With DFT (PBE), we obtain for a sheet of Pt3Se4S2 an E_form of -0.39 eV atom⁻¹.
With DFT (LDA), we obtain for NaLiNb2O6 (space group #146) an E_form of -2.93 eV atom⁻¹.
With DFT (PBE), we obtain for PtAuSn3Ge5 (space group #1) (remark: doubtful: it includes the strain energy of another functional's geometry) an E_form of -0.04 eV atom⁻¹.
Calculations on Heusler ScCu2In (space group Fm-3m) with DFT (PBE) (remark: doubtful: it includes the strain energy of another functional's geometry) yield an E_form of -0.30 eV atom⁻¹.
Calculations on B2 ScAg with DFT (PBEsol) yield an E_form of -0.31 eV atom⁻¹. Experimentally, it has a formation enthalpy of -52.5 kJ/mol, or -0.272 eV/atom.
Calculations on Y2Sc3InN6 (space group #6) with DFT (r2SCAN) yield an E_form of -1.62 eV atom⁻¹.
With DFT (PBE), we obtain for Sc2Ga2SiO8 (space group #12) (remark: doubtful: it includes the strain energy of another functional's geometry) an E_form of -2.54 eV atom⁻¹.
Calculations on ZrTiSe4 (space group #10) with PET-OMAD-S (machine-learned potential) (remark: doubtful: it includes the strain energy of another functional's geometry) yield an E_form of -1.23 eV atom⁻¹.
Calculations on LaRhGe3 (space group I4mm) with DFT (PBEsol) yield an E_form of -0.82 eV atom⁻¹.
Calculations on Ga2TeSe (space group P3m1) with PBE+D3(BJ) yield an E_form of -0.42 eV atom⁻¹.
With PET-OMAD-S (machine-learned potential), we obtain for 2H-SnS2 (space group P-3m1) (remark: doubtful: it includes the strain energy of another functional's geometry) an E_form of -0.44 eV atom⁻¹. As measured, it has a formation enthalpy of -0.5307 eV/atom (298 K).
With r2SCAN+rVV10, we obtain for ZrWN2 (space group #174) (remark: doubtful: it includes the strain energy of another functional's geometry) an E_form of -1.23 eV atom⁻¹.
With MACE-MPA-0 (machine-learned potential), we obtain for In3Al4PAs6 (space group #8) an E_form of -0.38 eV atom⁻¹.
Calculations on CaBi2 (space group #63) with SevenNet-0 (machine-learned potential) yield an E_form of -0.56 eV atom⁻¹.
With BLYP, we obtain for Hf2Al3NbC6 (space group #5) (remark: doubtful: it includes the strain energy of another functional's geometry) an E_form of -0.19 eV atom⁻¹.
With PBE+D3(BJ), we obtain for MgSn2O3 (space group Cmme) an E_form of -1.62 eV atom⁻¹.
Calculations on Li2CuGe (space group #216) with DFT (PBE) yield an E_form of -0.33 eV atom⁻¹.
Calculations on Ta2TiC3 (space group #71) with DFT (PBE) (remark: doubtful: it includes the strain energy of another functional's geometry) yield an E_form of -0.78 eV atom⁻¹.
With r2SCAN+D3(BJ), we obtain for 10H-PbI2 an E_form of -1.00 eV atom⁻¹. Experimentally, PbI2 (trigonal, P-3m1) has a formation enthalpy of -175.5 kJ/mol, or -0.6063 eV/atom (298 K).
With optB88-vdW, we obtain for Ti4C2TeSe3 (space group #38) an E_form of -0.72 eV atom⁻¹.
With AM05, we obtain for Al2InGaTe2Se2 (space group #5) an E_form of -0.32 eV atom⁻¹.
With DFT (PBE), we obtain for MgCd2Zn3S3Se3 (space group #157) an E_form of -0.76 eV atom⁻¹.
Calculations on FeB-type YNi (space group #62) with DFT (PBEsol) yield an E_form of -0.42 eV atom⁻¹.
Calculations on CdZnO2 (space group P3m1) with DFT (LDA) (remark: doubtful: it includes the strain energy of another functional's geometry) yield an E_form of -1.45 eV atom⁻¹.